First-principles data

- AlAsGaN [Pmm2], -3% axial strain along [001] at fixed cross-section: PBEsol average nearest-neighbor distance ⟨dNN⟩ 2.072 angstrom, minimum first-shell distance around As 2.341 angstrom, longest center-to-vertex distance in the As coordination polyhedron 2.362 angstrom
- BrIRb2 [P4/mmm], using the Cs2IBr cell parameters: PBE+D3 shear modulus (VRH average) 4.57 GPa, VRH Young's modulus 11.48 GPa, stiffness matrix element C11 22.73 GPa, stiffness matrix element C12 0.42 GPa, stiffness matrix element C13 0.57 GPa
- Li2NiMn3O8 [R-3m]: r2SCAN (remark: not the ground state; doubtful: it includes the strain energy of another functional's geometry) formation energy -2.03 eV per atom
- Zn4GeSi3N8 [P-4], -0.8% biaxial strain in the (110) plane: LDA atomic volume 10.1 Å^3/atom
- AlGa5N4P2 [P3m1], -3% isotropic strain within the (0001) plane: PBE atomic volume 13.7 Å^3/atom
- GeHf2Si3 [C2]: PBEsol atomic volume 16.2 Å^3/atom
- CsCl-type RuSi [Pm-3m], +1.6% isotropic strain within the (001) plane: AM05 electronic density of states near the Fermi level (within about 0.2 eV) 0.121 states/eV per atom, ΔE vs. the undeformed cell 11.14 meV atom⁻¹, average in-plane stress (σxx + σyy)/2 (tensile > 0) 8.912 GPa
- CuRuRhNiAl4 [Pmm2], +1.5% shear strain between [100] and [010]: r2SCAN average nearest-neighbor distance ⟨dNN⟩ 2.524 angstrom, minimum first-shell distance around Cu 2.535 angstrom, longest center-to-vertex distance in the Cu coordination polyhedron 2.991 angstrom
- TlIn3N4 [P3m1]: SevenNet-0 (machine-learned potential) formation energy 0.27 eV per atom
- A15 IrTi3, -2% isotropic strain within the (111) plane: MACE-MPA-0 (machine-learned potential) atomic volume 15.2 Å^3/atom [observed: unstrained IrTi3 (Pm-3n): volume = 15.71 Å³/atom (diffraction)]
- N4Ti3Zr [C2/m]: PBEsol formation energy -1.89 eV per atom
- AlCu7 [R-3m], -1.6% isotropic strain within the (11-20) plane: EAM (force field) ΔE vs. the undeformed cell 4.925 meV atom⁻¹, average in-plane stress (σxx + σyy)/2 (tensile > 0) -4.094 GPa
- wurtzite BeTe [P63mc], -3.6% biaxial strain in the (0001) plane, other dimensions held: PBE ΔE vs. the undeformed cell 29.62 meV atom⁻¹, average in-plane stress (σxx + σyy)/2 (tensile > 0) -6.233 GPa
- Ti2CoAl [P4/mmm]: EAM (force field) (remark: doubtful: it relaxed to a cell whose proportions differ from the given one's by over 8%) shear modulus (VRH average) 41.89 GPa, VRH Young's modulus 112.7 GPa, stiffness matrix element C11 158.5 GPa, stiffness matrix element C12 104.5 GPa, stiffness matrix element C13 108.0 GPa, stiffness matrix element C33 138.5 GPa
- rutile HfO2: SCAN atomic volume 12.3 Å^3/atom [observed: HfO2 (P21/c): volume = 11.53 Å³/atom (diffraction)]
- WTaCSi [R3m]: PBE formation energy -0.14 eV per atom